formula  space group  system  theory  remark  result  expt.
YCo3  R-3m  -2.4% biaxial strain in the (0001) plane  r2SCAN meta-GGA  -  average DOS within approximately ±0.4 eV of the Fermi level 1.012 states/eV per atom; spin polarisation in the vicinity of the Fermi level -64.61 %; largest local spin magnetic moment μ_spin 1.595 Bohr magnetons  unstrained YCo3 (R-3m): ordered moment 0.8 μB (single crystal, for Co, polarised neutron diffraction)
Ba3Mg2Hf3As10  Amm2, orthorhombic  -  GGA-PBE  -  mass per unit volume 6.421 g/cc; average distance from each atom to its closest neighbor 2.695 Å; lattice parameter a 6.343 Å; b 15.81 Å; lattice parameter c 9.000 Å; avg. 1NN shell distance (As site) 2.987 Å  -
Ge3Si3N8  Pm, monoclinic  under biaxial strain of +3% in the (100) plane  GGA-PBE  -  lattice parameter a 7.814 Å; b 3.115 Å; lattice parameter c 8.160 Å; mass per unit volume 4.042 g/cc; average distance from each atom to its closest neighbor 1.795 Å; smallest first-neighbour distance of germanium 1.852 Å  -
La2WO6  I-42m, tetragonal  under biaxial strain of -2% in the (001) plane  GGA-PBE  -  elastic strain energy -3.981 meV per atom; mean in-plane stress σ∥ (positive = tensile) -2.082 GPa  -
TaCrN2  Imm2, orthorhombic  -  GGA-PBE  doubtful  spin polarisation in the vicinity of the Fermi level 67.13 %; largest local spin magnetic moment μ_spin 0.941 Bohr magnetons  -
ScAlN2  Pm, monoclinic  -  GGA-PBEsol  -  directional harmonic mean hole mass ⟨1/mh*⟩⁻¹ 0.455 m₀  -
Sr2Ga3Al5  P2, monoclinic  -3.6% strain applied along the [001] axis  GGA-PBEsol  -  volume 21.0 Å^3/atom  -
gamma-Ni  -  at p = 3 GPa  GGA-PBE  -  magnetic moment per atom 0.61 μB per atom  Ni (Fm-3m) at ambient pressure: saturation moment per atom 0.6 μB (bulk)